Simulation summary

Crystal	Symmetry	Case	Functional	Remark	Result	expt.
SnSi2N4	Pm, no. 6	substitutional Ga impurity at the Si site (Ga_Si) (site 3 of 4), substituted fraction x = 1/8	DFT-HSE06	-	theoretical widest gap near the Fermi level 2.758 eV; theoretical gap between filled and empty levels 0.000 eV; net spin moment of the cell 1 μB; largest spin moment on one atom 0.209 μB	-
Sr2OPo	P4/nmm	-	DD-RSH-CAM	-	theoretical widest gap near the Fermi level 3.137 eV; theoretical gap between filled and empty levels 3.137 eV	-
Li2MnF5	P-1, no. 2	-	HSE12	-	theoretical widest gap near the Fermi level 5.266 eV; theoretical gap between filled and empty levels 5.266 eV; largest spin moment on one atom 3.475 μB	-
Ga4Al4Se7S	P3m1, no. 156	neutral Al vacancy (V_Al) (site 2 of 4), supercell size: 48 atoms	HSE06+D3(BJ)	doubtful	theoretical widest gap near the Fermi level 0.687 eV; net spin moment of the cell 0.500 μB; largest spin moment on one atom 0.032 μB	-
WMo2Se4Te2	-	substitutional S impurity at the Se site (S_Se) (site 2 of 4) in a sheet, substituted fraction x = 1/12	optB86b-vdW	-	theoretical widest gap near the Fermi level 1.305 eV; theoretical gap between filled and empty levels 1.305 eV	-
GdWO4Cl	C2/m	Te substituting for Cl, 1 in 4	DFT-HSE06	doubtful	theoretical widest gap near the Fermi level 1.718 eV	-
AuCoS2	P6_3/mmc, no. 194	substitutional Pb impurity at the Co site (Pb_Co), substituted fraction x = 1/8	DFT-HSE06	-	theoretical widest gap near the Fermi level 0.413 eV; theoretical gap between filled and empty levels 0.000 eV	-
Tl2Hg3Se4	C2/c, no. 15	neutral Hg-on-Tl antisite (Hg_Tl), supercell size: 36 atoms	DFT-HSE06	doubtful: a missing or small moment may come from starting with too little spin, or none	theoretical widest gap near the Fermi level 1.090 eV; theoretical gap between filled and empty levels 0.000 eV	undoped Tl2Hg3Se4 (C2/c): optical gap = 1.57 eV (at an unstated temperature)